Calculated properties

1. Ag3Cu3Ga2 (P-6m2): MACE-MPA-0 (machine-learned potential) (remark: without LO-TO splitting) highest Γ-point phonon frequency 195 cm^-1
2. Cd2 N2 Zn1 (No. 139): MACE-MPA-0 (machine-learned potential) (remark: without LO-TO splitting) highest Γ-point phonon frequency 629 cm^-1
3. Cd4 O5 Zn1 (No. 139): MACE-MPA-0 (machine-learned potential) (remark: without LO-TO splitting) highest Γ-point phonon frequency 502 cm^-1
4. tetragonal Bi₂Pd, -3.6% uniaxial deformation along [110]: r2SCAN+rVV10 (remark: without LO-TO splitting) highest Γ-point phonon frequency 102 cm^-1
5. As1 Ga5 P4 (No. 160): DFT (PBE) (remark: without LO-TO splitting) highest Γ-point phonon frequency 368 cm^-1
6. rock-salt TaC (Fm-3m), -3% biaxial strain in the (001) plane: DFT (PBE) (remark: without LO-TO splitting) highest Γ-point phonon frequency 641 cm^-1
7. LuAl3O6 (R3): MACE-MPA-0+D3(BJ) (machine-learned potential) (remark: without LO-TO splitting) highest Γ-point phonon frequency 737 cm^-1
8. KCuH3 (I4/mcm), +2.4% uniaxial strain along [110]: DFT (PBEsol) (remark: doubtful: the cells may differ in a second way, such as a distortion that only some of them made, so their differences needn't come from the stated change; without LO-TO splitting) highest Γ-point phonon frequency 1522 cm^-1
9. YAlN2 (P3m1): DFT (PBEsol) (remark: without LO-TO splitting) highest Γ-point phonon frequency 705 cm^-1
10. Ge1 O4 Th1 (No. 88), +0.75% equibiaxial strain in (001): DFT (PBEsol) (remark: without LO-TO splitting) highest Γ-point phonon frequency 740 cm^-1
11. Cu1 Mg1 O2 (No. 8): MACE-MPA-0 (machine-learned potential) (remark: without LO-TO splitting) highest Γ-point phonon frequency 523 cm^-1
12. C2 Mg1 (No. 139): CHGNet 0.3.0 (machine-learned potential) (remark: without LO-TO splitting) highest Γ-point phonon frequency 1800 cm^-1
13. B2 AlRu, -1% uniaxial deformation along [111]: DFT-LDA (remark: without LO-TO splitting) highest Γ-point phonon frequency 337 cm^-1
14. 1T-HfS2 (P-3m1): rev-vdW-DF2 (remark: without LO-TO splitting) highest Γ-point phonon frequency 329 cm^-1 [measured: highest zone-centre phonon = 336 cm⁻¹ (single crystal, Raman scattering)]
15. Ga3 In3 P1 Sb5 (No. 8): PET-OMAD-S (machine-learned potential) (remark: without LO-TO splitting) highest Γ-point phonon frequency 320 cm^-1
16. B2 In1 Sb1 Sc6 (No. 123): PET-OMAD-S (machine-learned potential) (remark: without LO-TO splitting) highest Γ-point phonon frequency 536 cm^-1
17. Hf1 O3 Sr1 (No. 74), +1% uniaxial deformation along [100]: DFT (PBEsol) (remark: without LO-TO splitting) highest Γ-point phonon frequency 814 cm^-1
18. B1 AlN, -4.5% equibiaxial strain in (110): MEAM (force field) (remark: without LO-TO splitting) highest Γ-point phonon frequency 709 cm^-1 [measured: AlN (F-43m): highest zone-centre phonon = 646 cm⁻¹ (film, infrared spectroscopic ellipsometry)]
19. W2 Zr1 (No. 227): DFT (PBE) (remark: without LO-TO splitting) highest Γ-point phonon frequency 256 cm^-1
20. HfTiS4 (P-3m1): optB88-vdW (remark: without LO-TO splitting) highest Γ-point phonon frequency 351 cm^-1
21. CuPt-ordered Ga2PAs (R3m): GFN1-xTB (tight binding) (remark: without LO-TO splitting) highest Γ-point phonon frequency 303 cm^-1
22. La1 O6 Rb1 Sn2 (No. 121): SevenNet-l3i5 (machine-learned potential) (remark: without LO-TO splitting) highest Γ-point phonon frequency 669 cm^-1
23. Cu2 Se1 Te1 (No. 187), +1.6% uniaxial deformation along [0001]: DFT (PBEsol) (remark: without LO-TO splitting) highest Γ-point phonon frequency 178 cm^-1
24. C1 La5 Pb3 (No. 193): r2SCAN meta-GGA (remark: without LO-TO splitting) highest Γ-point phonon frequency 429 cm^-1
25. MoSi2-type Au₂Al: r2SCAN meta-GGA (remark: without LO-TO splitting) highest Γ-point phonon frequency 194 cm^-1
26. rock-salt PbSe (Fm-3m): DFT-LDA (remark: doubtful: differences from other cells or methods may come from unequal k-meshes, smearings or other settings; without LO-TO splitting) highest Γ-point phonon frequency 62 cm^-1 [measured: zone-centre TO phonon = 5.5 meV (rock-salt)]
27. B1 In1 P2 (No. 160): PET-OMat-S (machine-learned potential) (remark: without LO-TO splitting) highest Γ-point phonon frequency 700 cm^-1
28. In2Ga2AsSb3 (Cm): PET-OMat-S+D3(BJ) (machine-learned potential) (remark: without LO-TO splitting) highest Γ-point phonon frequency 229 cm^-1
29. Ge7 Si1 (No. 156): r2SCAN meta-GGA (remark: without LO-TO splitting) highest Γ-point phonon frequency 395 cm^-1
30. cubic ZrN, +0.75% equibiaxial strain in (001): AM05 (remark: without LO-TO splitting) highest Γ-point phonon frequency 507 cm^-1
31. Fe2 S1 Se1 (No. 26): MACE-MPA-0 (machine-learned potential) (remark: without LO-TO splitting) highest Γ-point phonon frequency 354 cm^-1
32. Mo1 N3 W2 (No. 146): PET-MAD-S 1.6 (machine-learned potential) (remark: without LO-TO splitting) highest Γ-point phonon frequency 720 cm^-1